Simulation summary

1. GeIn2O7Si (space group Cm), +1% [010] uniaxial strain: SevenNet-l3i5 (machine-learned potential) energy relative to the unstrained cell 0.439 meV/atom, uniaxial stress, positive in tension 1.091 GPa
2. GeO8SnTi2 (space group Pmmm), +1.6% [001] uniaxial strain: GGA-PBE mean electron mass 0.47 electron masses
3. BaO6SrTi2 (space group Fm-3m): GGA-PBEsol energy of formation -3.20 eV per atom
4. Zr4Co7Ge6 (space group Im-3m): SevenNet-0 (machine-learned potential) volume 14.5 Å³ per atom
5. CCr2NTi4 (space group P-3m1): TPSS density of states within about 0.2 eV of the Fermi level 0.596 states/eV per atom, spin polarisation near the Fermi level 7.55 %, largest spin moment on one atom 2.394 μB
6. Nb3Si (space group I-4), under biaxial strain of -0.75% in the (001) plane: AM05 calculated band gap 0.00 eV [expt.: unstrained Nb3Si (Pm-3n): band gap = 0 eV (a metal, no gap)]
7. AlLa2LuO6 (space group C2/m), +1.6% [001] uniaxial strain: HSE06@PBE calculated band gap 5.83 eV
8. orthorhombic tridymite (SiO2) (space group C2221), +1% biaxial strain in the (001) plane: non-SCC DFTB (tight binding) lowest optical phonon at the zone centre (negative if imaginary) 55.36 cm⁻¹
9. Co2NiSi6 (space group I4/mmm): optB88-vdW (remark: without LO-TO splitting) top optical phonon 389 cm⁻¹
10. BaF4Zn (space group R-3m): GGA-PBEsol calculated smallest direct gap 4.380 eV
11. cuprite Cu2O, strained +2.25% in shear between [001] and [110]: GGA-PBEsol calculated smallest direct gap 0.574 eV [expt.: unstrained Cu2O (Pn-3m): band gap = 2.0 eV (bulk)]
12. MoS4W, sheet: HSE06@PBE ionization potential 6.02 eV
13. SiSn (space group R3m), under biaxial strain of -1% in the (0001) plane: GGA-PBEsol calculated band gap 0.41 eV
14. AsGaInSb (space group Pm): r²SCAN lattice constant a 7.499 Å, lattice constant b 4.327 Å, lattice constant c 7.524 Å, density 5.500 g/cm³, mean distance to the nearest neighbour 2.585 Å, β of the conventional cell 109.5 °
15. SbInSeTe2, sheet: GGA-PBEsol calculated smallest direct gap 0.611 eV
16. Hf3O8Si (space group P2/m), P = 8 GPa: GGA-PBEsol lattice constant a 4.586 Å, lattice constant b 3.091 Å, lattice constant c 9.271 Å, density 8.740 g/cm³, mean distance to the nearest neighbour 1.932 Å, shortest distance from O to its first shell of neighbours 1.704 Å
17. Al2GaN4Sc (space group P-42m), strained +1.5% in shear between [001] and [100]: GLLB-SC mean electron mass 0.30 electron masses
18. HfNbO4 (space group P-4m2): WC (remark: doubtful: it includes the strain energy of another functional's geometry) energy of formation -3.16 eV per atom
19. Cs4TiSe4 (space group P-43m): DFT-LDA energy of formation -1.23 eV per atom
20. As3In4Sb (space group P3m1): GGA-PBE bulk modulus 44 GPa
21. CoRuSi6Ti (space group I4mm): r²SCAN (remark: doubtful: it includes the strain energy of another functional's geometry) energy of formation -0.33 eV per atom
22. BrSbZn2 (space group P3m1): PBE+D3(BJ) density of states within about 0.2 eV of the Fermi level 0.157 states/eV per atom
23. GaIn2Se3, sheet: GGA-PBEsol calculated band gap 1.62 eV
24. baddeleyite O2Ti: vdW-DF-cx calculated smallest direct gap 2.219 eV [expt.: O2Ti (anatase, I41/amd): smallest direct gap = 3.5 eV]